Simulation summary

[r2SCAN+rVV10] C10H22Cl2CuN2O8S2 (P-1, no. 2): mean atomic volume = 9.1 Å3/atom [measured: volume = 9.43 Å³/atom (100 K, diffraction)]
[r2SCAN+rVV10] C28H38Cl2Cu2N2P2PtS2 (P-1, no. 2): mean atomic volume = 10.6 Å3/atom
[r2SCAN+rVV10] Hf2Te3Se (P-3m1, no. 164): mean atomic volume = 29.6 Å3/atom
[DFT (r2SCAN)] AmNi2GeP (I4mm): mean atomic volume = 15.5 Å3/atom
[DFT (r2SCAN)] V12PdPt3 (Pmmm, no. 47): mean atomic volume = 13.8 Å3/atom
[DFT (r2SCAN)] TiVMoCo (P4mm): mean atomic volume = 13.9 Å3/atom
[r2SCAN+rVV10] C12H9NO3S2 (P-1, no. 2): mean atomic volume = 10.2 Å3/atom
[DFT (r2SCAN)] MgIn3Sn3 (R-3, no. 148): mean atomic volume = 25.9 Å3/atom
[DFT (r2SCAN)] Sr5Pd2In (I4/mcm): mean atomic volume = 33.8 Å3/atom
[DFT (r2SCAN)] Cs2NbF6 (Cmcm, no. 63): mean atomic volume = 19.3 Å3/atom [measured: Cs2NbF6 (P-3m1): volume = 19.50 Å³/atom (293 K, diffraction)]
[DFT (r2SCAN)] Y3Pd3Ga2 (Cmcm, no. 63): mean atomic volume = 20.6 Å3/atom
[r2SCAN+rVV10] NaInGeSe4 (I-4, no. 82): mean atomic volume = 27.5 Å3/atom
[r2SCAN+rVV10] lutetium oxybromide (LuOBr) (P4/nmm, no. 129): mean atomic volume = 19.4 Å3/atom [measured: volume = 19.73 Å³/atom (293 K, diffraction)]
[r2SCAN+U] LiTlCoF6 (P42nm, no. 102): mean atomic volume = 12.5 Å3/atom
[DFT (r2SCAN)] Y8CP3S3 (R-3m, no. 166): mean atomic volume = 22.8 Å3/atom
[r2SCAN+rVV10] KTl2BSe3 (P21/m): mean atomic volume = 27.4 Å3/atom
[DFT (r2SCAN)] MnNi14Ir (Amm2, no. 38): mean atomic volume = 11.0 Å3/atom
[DFT (r2SCAN)] Ba5RhIn (C2/c, no. 15): mean atomic volume = 48.2 Å3/atom
[DFT (r2SCAN)] LaCu2Zn4 (I4/mmm, no. 139): mean atomic volume = 16.1 Å3/atom
[DFT (r2SCAN)] Sr2ScAu3Sn4 (P-4m2, no. 115): mean atomic volume = 25.6 Å3/atom
[DFT (r2SCAN)] Ba2LaAu (P4mm, no. 99): mean atomic volume = 43.1 Å3/atom
[DFT (r2SCAN)] K3Yb(BO3)2 (Pnnm, no. 58): mean atomic volume = 14.4 Å3/atom
[DFT (r2SCAN)] FeSi (C2/m): mean atomic volume = 11.0 Å3/atom
[DFT (r2SCAN)] CrRuP (Pnma, no. 62): mean atomic volume = 13.3 Å3/atom